Simulation summary

Within DFT-HSE06, Cu₂CdSiTeS₃ (Cm) is found to have a V/N of 21.4 Å³/atom. Within r2SCAN+D3(BJ), silica (SiO₂) (I-42d) (+3% uniaxial strain along [110]) is found to have a strain energy Es of 2.056 meV per atom and a σ (uniaxial, tension positive) of 1.517 GPa. gupeiite (triiron silicide) (-2.4% uniaxial strain along [001], other dimensions held) was studied in HISS, where its mean density of states in a window of roughly ±0.2 eV centred on EF equals 0.227 states/eV per atom, its electron spin polarization in an energy window around EF equals -4.20 % and its largest local magnetic moment (spin contribution) equals 2.939 Bohr magnetons. In experiments on unstrained Fe3Si (DO3 ordered, Fm-3m), the ordered moment is 1.35 μB (for Fe, polarized neutron diffraction). magnesium oxide (MgO) (R3m) (on the lattice of ZnO) was studied in DFT-r2SCAN, where its lowest zone-center optical phonon frequency (negative if imaginary) equals 118.4 1/cm. Co₆Zn₃Sn₂Pb (Immm) was studied in DFT-HSE06, where its calculated band gap Eg equals 0.00 eV. VWPt2 (Cmmm) was studied in DFT-PBEsol, where its ν (Hill average) equals 0.271, its vL (polycrystal) equals 5.343 km/s, its polycrystalline transverse sound velocity equals 2.994 km/s and its Debye temperature from elastic wave velocities equals 407.2 K. Within DFT-PBEsol, In₂AlGaS₄ (Cm) is found to have a V/N of 23.1 Å³/atom. Within DFT-PBEsol, Mg₂SnGeO₆ (C2/m) (remark: doubtful) is found to have a hole conductivity effective mass (directional harmonic mean) of 1.955 m_e. Within rVV10, tetradymite (Bi₂Te₂S) (remark: without LO-TO splitting) is found to have a top zone-centre optical mode of 183 1/cm. Within DFT-HSE06, ScRhCu2 (P4/mmm) (remark: without LO-TO splitting) is found to have a top zone-centre optical mode of 250 1/cm. Within DFT-HSE06, AsNO (I2₁2₁2₁) is found to have a theoretical density of 3.833 g cm⁻³, a mean nearest-neighbour (NN) spacing of 1.734 Å, an a-axis lattice constant of 4.826 Å, a lattice constant b of 5.124 Å, a c lattice constant of 7.353 Å and a mean As-site bond distance (CN = 4) of 1.739 Å. Ca₂HfZrAs₄ (P2/m) was studied in DFT-r2SCAN, where its V/N equals 22.9 Å³/atom. Within DFT (LDA), Mg₃STe₂ (Imm2) is found to have a calculated band gap Eg of 1.71 eV. HfPdCuIn (F-43m) was studied in PET-OMat-S (machine-learned potential), where its bulk modulus B equals 131 GPa. Within DFT-PBEsol, HfZrAg₂ (P4mm) is found to have a Debye temperature from elastic wave velocities of 287.4 K. RhAg₂Zn₄ (I4/mmm) was studied in DFT-r2SCAN, where its V/N equals 16.0 Å³/atom. TiRuAl₂ (F-43m) (at 4 GPa) was studied in DFT-PBEsol, where its V/N equals 13.8 Å³/atom. orthorhombic SiS2 (Ibam) (+1.5% uniaxial strain along [100]) was studied in PET-MAD-S 1.6+D3(BJ) (machine-learned potential) (remark: without LO-TO splitting), where its top zone-centre optical mode equals 627 1/cm. Measurements on unstrained SiS2 (bulk chain structure of edge-sharing tetrahedra, Ibam) find a highest zone-centre phonon of 630 cm⁻¹ (Raman). Ti₄CoCu₃ (P4mm) was studied in MACE-MPA-0 (machine-learned potential), where its Hill shear modulus equals 57.75 GPa, its Hill-averaged Young's modulus equals 153.6 GPa, its elastic stiffness c11 equals 259.7 GPa, its elastic stiffness c12 equals 71.42 GPa, its elastic stiffness c13 equals 123.3 GPa and its elastic stiffness c33 equals 196.2 GPa. Ge₂N₂O (Cmc2₁) was studied in SevenNet-l3i5 (machine-learned potential), where its V/N equals 14.2 Å³/atom. In experiments on it, the volume is 13.68 Å³/atom (diffraction). Ga₃B₄P₇ (I-4m2) (at 6 GPa) was studied in DD-r2SCANH, where its calculated band gap Eg equals 1.01 eV. ThTeF₂ (Pmmn) was studied in DFT-PBEsol, where its V/N equals 18.9 Å³/atom. NaSrRhF6 (P312) was studied in DFT-r2SCAN (remark: without LO-TO splitting), where its top zone-centre optical mode equals 541 1/cm. Within SevenNet-0 (machine-learned potential), Co2FeAl (Fm-3m) (-3% biaxial strain in the (001) plane) is found to have a lowest zone-center optical phonon frequency (negative if imaginary) of 178.2 1/cm.